At the GGA-PBE level, PtIr3GeSi3 (space group Pm) shows a formation enthalpy of -0.6 eV atom⁻¹.
According to PBE+D3, GaBNP (space group #187) has a formation enthalpy of -0.1 eV atom⁻¹.
According to GGA-PBE, SmMn6Ge4Si2 (space group #191) has a formation enthalpy of -0.3 eV atom⁻¹.
According to rVV10, MnSbS3 (space group #148) has a formation enthalpy of -0.5 eV atom⁻¹.
According to r²SCAN, Sr2ZrTiO6 (space group #123) (remark: doubtful: it includes the strain energy of another functional's geometry) has a formation enthalpy of -3.5 eV atom⁻¹.
At the PET-OMat-S (machine-learned potential) level, BaPbSn2Se6 (space group #123) shows a formation enthalpy of -0.5 eV atom⁻¹.
According to GGA-PBEsol, LaVN2Br2 (space group #25) (remark: doubtful: it includes the strain energy of another functional's geometry) has a formation enthalpy of -1.2 eV atom⁻¹.
According to MACE-MPA-0+D3(BJ) (machine-learned potential), SnSiO4 (space group P-3m1) has a formation enthalpy of -2.0 eV atom⁻¹.
According to WC, BaTiO3 (space group #38) has a formation enthalpy of -3.2 eV atom⁻¹. When BaTiO3 (P4mm) is measured, the formation enthalpy is -1659.8 kJ/mol, or -3.4405 eV/atom (298 K).
At the DFT-LDA level, Hg4SSe3 (space group #8) shows a formation enthalpy of -0.2 eV atom⁻¹.
At the GGA-PBEsol level, YSc4AlN6 (space group #99) shows a formation enthalpy of -1.8 eV atom⁻¹.
According to GGA-PBE, xenotime-type LaPO4 (remark: doubtful: it includes the strain energy of another functional's geometry) has a formation enthalpy of -2.9 eV atom⁻¹. Experiment gives LaPO4 (P21/c) a formation enthalpy of -1994 kJ/mol (powder, 298 K, oxide melt solution calorimetry).
At the MACE-MPA-0 (machine-learned potential) level, Cd6S3SeTe2 (space group Pmm2) shows a formation enthalpy of -0.6 eV atom⁻¹.
According to PBE+U, K3MgCo2F9 (space group #123) has a formation enthalpy of -3.0 eV atom⁻¹.
According to GGA-PBEsol, FeMoPBi (space group P3m1) has a formation enthalpy of 0.0 eV atom⁻¹.
According to GGA-PBEsol, AsGaSe2Te (space group #160) (remark: doubtful: it includes the strain energy of another functional's geometry) has a formation enthalpy of -0.2 eV atom⁻¹.
At the GGA-PBEsol level, Sn2Sb2O7 (space group P21/c) shows a formation enthalpy of -1.3 eV atom⁻¹.
At the LAK level, perovskite NaWO3 (remark: doubtful: it includes the strain energy of another functional's geometry) shows a formation enthalpy of -2.3 eV atom⁻¹.
At the revPBE level, Fe2AuGa (space group #123) shows a formation enthalpy of 0.0 eV atom⁻¹.
According to r²SCAN, SnSi5C6 (space group #157) has a formation enthalpy of -0.1 eV atom⁻¹.
According to GGA-PBE, CsRbI2 (space group #164) has a formation enthalpy of -1.6 eV atom⁻¹.
According to DFT-LDA, W4S5Se3 (space group #8) (Cm-ordered, unlike-pair fraction 45%) (remark: doubtful: it includes the strain energy of another functional's geometry) has a formation enthalpy of -0.9 eV atom⁻¹.
According to PET-OMat-S (machine-learned potential), ZrTiH2 (space group #25) has a formation enthalpy of -0.4 eV atom⁻¹.
At the PET-OMat-S (machine-learned potential) level, SiC (space group R-3m) shows a formation enthalpy of 0.0 eV atom⁻¹. Experimentally, SiC (phase not stated) has a formation enthalpy of -65.3 kJ/mol (298 K).
At the PBEsol+D3 level, Rb4HCl3 (space group #123) shows a formation enthalpy of -1.8 eV atom⁻¹.
At the PET-OMat-S (machine-learned potential) level, InB2Sb2As (space group Imm2) shows a formation enthalpy of 0.3 eV atom⁻¹.
According to GGA-PBEsol, WMoS3O (space group #1) (remark: doubtful: the cells may differ in a second way, such as a distortion that only some of them made, so their differences needn't come from the stated change) has a formation enthalpy of -0.9 eV atom⁻¹.
At the PET-OMat-S (machine-learned potential) level, Co2CuAg (space group P3m1) shows a formation enthalpy of 0.2 eV atom⁻¹.
At the MACE-MPA-0 (machine-learned potential) level, SnGeSi10 (space group #8) shows a formation enthalpy of 0.1 eV atom⁻¹.
According to DFT-LDA, Cr2Te3 (space group #148) has a formation enthalpy of -0.1 eV atom⁻¹.
At the LAK level, CrTeO6 (space group #31) (remark: doubtful: it includes the strain energy of another functional's geometry) shows a formation enthalpy of -1.1 eV atom⁻¹.
According to PET-OMAD-S (machine-learned potential), Hf2ZrN2 (space group #166) has a formation enthalpy of -1.6 eV atom⁻¹.